First-principles data

Sc2Au2CdCu in I4/mmm by PBEsol (remark: without LO-TO splitting) → maximum zone-center phonon frequency (no LO-TO splitting) 262 1/cm
tetragonal SrCuRuGe2 in #119 by PBEsol → compression modulus 83 GPa
monoclinic CaClI in #12, +1.5% strain applied along the [001] axis by SCAN → computed smallest valence-to-conduction band gap at the same k-point 4.627 eV
rhombohedral Ge3Si11 in #160, +2.4% strain applied along the [1-100] axis by PBEsol → strain energy 5.538 meV atom⁻¹, σ_uniaxial (tensile > 0) 3.597 GPa
RbKLiAs in P21/m by PBEsol → CBM effective mass 0.15 m0
SrFeCoSi2 in I-4m2, +2.25% biaxial strain in the (001) plane by PBEsol → electronic density of states near the Fermi level (within about 0.2 eV) 0.589 states/eV per atom, strain energy 12.10 meV atom⁻¹, average in-plane normal stress (+ tensile, − compressive) 5.312 GPa
hexagonal MnSe2 in #194, fixed VSe2 cell by HSE06 → magnetic moment per atom 1.00 μ_B/atom; vs observed: MnSe2 (P-3m1): saturation moment per atom = 1.3 μB (monolayer, film, approximate, MBE-grown on GaSe-seeded GaAs)
orthorhombic MgMn2Au2Sn in #44 by r2SCAN (remark: not the ground state) → heat of formation -0.13 eV atom⁻¹
spinel Zn2SnO4 in #227 by PBEsol+U+SOC (remark: without LO-TO splitting) → maximum zone-center phonon frequency (no LO-TO splitting) 684 1/cm; vs observed: highest zone-centre phonon = 667 cm⁻¹ (inverse spinel, ceramic, 300 K, Raman spectroscopy)
TiTaCo2Si2 in Amm2 by rVV10 → electronic density of states near the Fermi level (within about 0.2 eV) 0.822 states/eV per atom
orthorhombic BaSrMg4Au2Ag2 in #38 by PBEsol → compression modulus 48 GPa
tetragonal K2MnCl4Br2 in #139, (001) biaxial strain, ε = +2.4% by LDA → magnetic moment per atom 0.33 μ_B/atom
rhombohedral CdZn3O4 in #166 by MACE-MPA-0+D3(BJ) (machine-learned potential) → volume per atom 10.7 Å³ per atom
Ba2HfS4 in I4/mmm by PBEsol → lowest ω_opt(Γ) (< 0 if imaginary) 36.67 1/cm
B19 TiNi in #51 by TM → electronic density of states near the Fermi level (within about 0.2 eV) 1.082 states/eV per atom, average Fermi velocity 2.735 10⁵ m/s
BeZnGe2N4 in I-4, at 4.5 GPa by HISS+SOC → computed electronic band gap 4.87 eV
ScBiSbInO6 in R3, at 2 GPa by r2SCAN (remark: without LO-TO splitting) → maximum zone-center phonon frequency (no LO-TO splitting) 690 1/cm
Ca5As7P in Cm by PBEsol → heat of formation -0.85 eV atom⁻¹
pyrochlore Lu2V2O7, +1.2% strain applied along the [110] axis by r²SCAN+D3(BJ) → volume per atom 11.0 Å³ per atom
rhombohedral GeAs2Te4 in #166 by rVV10 → lowest ω_opt(Γ) (< 0 if imaginary) -68.73 1/cm
IrCuZnGa in I-4m2 by optPBE-vdW → volume per atom 13.9 Å³ per atom
trigonal SrCa2O3 in #164 by SOGGA11 → compression modulus 79 GPa
rhombohedral PdIn in #166 by vdW-DF3-opt2 → computed electronic band gap 0.00 eV; vs observed: PdIn (B2, Pm-3m): band gap = 0 eV (a metal, no gap)
trigonal NaKSeS in #156 by WC → hole effective mass (harmonic mean over directions) 1.176 m0